Simulation summary

Task: estimate the DFT (PBEsol) result for Fe substituting for Ni (Fe<sub>Ni</sub>) in Pd<sub>6</sub>NiCu in No. 123 (1 out of 4).
Answer: energy of substitution -0.6 eV

Q: What does r²SCAN+D3(BJ)-ATM give for W substituting for As (W<sub>As</sub>) in BaMg<sub>2</sub>As<sub>2</sub>O<sub>8</sub> in No. 148 (1 out of 8)?
A: The M<sub>tot</sub> per cell is 0.976 μ_B.

Task: estimate the OFR2 result for CaLaIr4As4 in P4/mmm.
Answer: calculated VBM–CBM gap 0.0 eV

Task: estimate the r2SCAN meta-GGA result for Ga substituting for Al (Ga<sub>Al</sub>) (site 4 of 4) in ScHf<sub>2</sub>Al<sub>9</sub> in No. 123 (1 out of 36).
Answer: density of states N(E) averaged over approximately E<sub>F</sub> ± 0.4 eV 0.346 states/eV per atom

Q: What does HSE06 hybrid DFT give for Au substituting for Hg (Au<sub>Hg</sub>) in RbHgSbSe<sub>3</sub> in No. 14 (1 out of 4)?
A: The calculated widest gap in the density of states around E<sub>F</sub> is 1.874 eV and the calculated electronic gap between occupied and empty levels is 0.000 eV.
When undoped RbHgSbSe3 (P21/c) is measured, the optical gap is 1.7 eV (roughly, at an unstated temperature, by diffuse reflectance).

Task: estimate the DFT (PBEsol) result for an orthorhombic RhGe(0 0 1) slab (film thickness 9.7 Å).
Answer: surface energy per unit area 1.8 J m-2

Task: estimate the HSEsol result for NaLi3B4C4 in P-6m2.
Answer: elastic modulus C<sub>33</sub> 215.7 GPa, elastic modulus C<sub>44</sub> 37.28 GPa, maximum phonon frequency at Γ (simulation cell) 1201 1/cm, mixing energy relative to NaBC and LiBC in the P-6m2 structure 31.75 meV per atom and VRH Poisson's ratio 0.202

Q: What does r²SCAN+rVV10 give for Ba1 Ni1 O2 (100) in Cmcm (film thickness 8.4 Å)?
A: The E<sub>vac</sub> − E<sub>F</sub> is 3.3 eV.

Q: What does PET-OMat-S (machine-learned potential) give for Co<sub>4</sub>ZnGa<sub>3</sub> in No. 166 (remark: without LO-TO splitting)?
A: The highest Γ-point phonon frequency is 245 1/cm.

Task: estimate the r2SCAN meta-GGA result for a neutral Ir interstitial in Ir3RhSi4 in Pm (32-atom cell) (remark: doubtful: a label or description may not fit the structure that was computed).
Answer: maximum host-atom displacement 2.260 Å

Q: What does r2SCAN meta-GGA give for the (110) surface of SrSc4Zn5 in P4/mmm (7.2 Å film)?
A: The surface energy per unit area is 1.1 J m-2.

Task: estimate the SevenNet-0 (machine-learned potential) result for an Au<sub>3</sub>Cu<sub>2</sub>(0 0 1) slab in No. 71 (film thickness 15.0 Å).
Answer: surface energy per unit area 0.8 J m-2
Measurements on Cu0.4Au0.6 (alloy) find a mean surface energy of 0.91 J/m² (1123 K).

Task: estimate the DFT (PBEsol) result for a NiAu<sub>2</sub>In(1 0 0) slab in No. 139 (film thickness 8.1 Å).
Answer: E<sub>vac</sub> − E<sub>F</sub> 4.8 eV

Q: What does DFT (PBEsol) give for Zr<sub>2</sub>Ni<sub>4</sub>ZnAl in No. 164?
A: The density of states N(E) averaged over approximately E<sub>F</sub> ± 0.2 eV is 0.700 states/eV per atom, the modulus of rigidity (Hill average) is 59.89 GPa, the Hill Young's modulus E<sub>H</sub> is 159.9 GPa, the elastic modulus C<sub>11</sub> is 248.8 GPa, the elastic modulus C<sub>12</sub> is 129.5 GPa and the elastic modulus C<sub>13</sub> is 113.0 GPa.

Q: What does SG4 give for Ga substituting for Pt (Ga<sub>Pt</sub>) (site 4 of 4) in Pt<sub>9</sub>CuSn<sub>2</sub> in No. 123 (1 out of 18)?
A: The density of states N(E) averaged over approximately E<sub>F</sub> ± 0.4 eV is 0.560 states/eV per atom.

Q: What does HSE06 hybrid DFT give for SrMg<sub>2</sub>YAu<sub>4</sub> in No. 166?
A: The density of states N(E) averaged over approximately E<sub>F</sub> ± 0.4 eV is 0.437 states/eV per atom.

Task: estimate the r²SCAN+D3(BJ) result for a neutral Sr vacancy (V<sub>Sr</sub>) (14-fold site) in Sr<sub>5</sub>Ga<sub>2</sub>Sb in No. 69 (32-site supercell).
Answer: density of states N(E) averaged over approximately E<sub>F</sub> ± 0.4 eV 0.792 states/eV per atom

Q: What does vdW-DF3-opt1 give for a Ta<sub>4</sub>MoCr(1 1 0) slab in No. 123 (film thickness 11.2 Å) (remark: doubtful: it includes the strain energy of another functional's geometry)?
A: The surface energy per unit area is 2.8 J m-2.

Q: What does r2SCAN meta-GGA give for a neutral La vacancy (V<sub>La</sub>) (14-fold site) in Mg<sub>3</sub>La<sub>4</sub> in No. 10 (28-atom supercell, Mg-rich conditions) (remark: doubtful: it includes the strain energy of another functional's geometry)?
A: The E<sub>form</sub> is 0.8 eV.

Task: estimate the DFT (PBEsol) result for La<sub>3</sub>Co in No. 62.
Answer: cell volume per atom 28 Å^3/atom

Task: estimate the PET-MAD-S 1.6 (machine-learned potential) result for VGaO2 in R-3m.
Answer: bulk elastic modulus 180 GPa

Task: estimate the DFT-LDA result for Ca<sub>3</sub>Ag<sub>2</sub>Zn in No. 65 (remark: doubtful: it includes the strain energy of another functional's geometry).
Answer: formation energy from the elements -0.3 eV/atom

Q: What does r2SCAN meta-GGA give for Ti10Ga6C in P-31m?
A: The density of states N(E) averaged over approximately E<sub>F</sub> ± 0.4 eV is 0.841 states/eV per atom.

Task: estimate the r2SCAN meta-GGA result for Cd2SnSiP4 in I-4.
Answer: conduction-band effective mass 0.14 m_0

Task: estimate the HISS result for InGaWO<sub>6</sub> in No. 113.
Answer: calculated widest gap in the density of states around E<sub>F</sub> 3.745 eV and calculated electronic gap between occupied and empty levels 3.745 eV

Q: What does r²SCANh give for Na<sub>2</sub>ScAgF<sub>6</sub> in No. 146?
A: The calculated widest gap in the density of states around E<sub>F</sub> is 4.747 eV and the calculated electronic gap between occupied and empty levels is 4.747 eV.

Q: What does r2SCAN meta-GGA give for a CaScTaIr<sub>2</sub>(1 0 0) slab in No. 119 (film thickness 8.7 Å)?
A: The surface energy per unit area is 1.6 J m-2.

Task: estimate the r²SCAN+D3(BJ) result for LiScI<sub>4</sub> in No. 12.
Answer: cell volume per atom 34 Å^3/atom

Q: What does HSE06+D3(BJ) give for neutral antisite S on the Sn sublattice (S<sub>Sn</sub>) in VSnS<sub>4</sub> in No. 13 (24-atom cell, μ<sub>i</sub> = μ<sub>i</sub>(pure element)) (remark: doubtful: it includes the strain energy of another functional's geometry)?
A: The E<sub>form</sub> is 2.4 eV.

Q: What does DFT (PBEsol) give for LaRh<sub>3</sub>In<sub>4</sub> in No. 229 (remark: doubtful: the cell and its end members may not have kept one structure)?
A: The mixing energy relative to RhIn and LaIn in the Pm-3m structure is 515.8 meV per atom.

Q: What does DFT (PBEsol) give for a neutral Mg vacancy (V<sub>Mg</sub>) in MgPt<sub>5</sub>Ga in No. 123 (28-atom cell, μ<sub>i</sub> = μ<sub>i</sub>(pure element))?
A: The E<sub>form</sub> is 3.6 eV.

Q: What does r2SCAN meta-GGA give for a gold-on-copper substitution (AuCu) in Heusler CeCu₂In (1 of 16 replaced)?
A: The density of states N(E) averaged over approximately E<sub>F</sub> ± 0.4 eV is 0.935 states/eV per atom.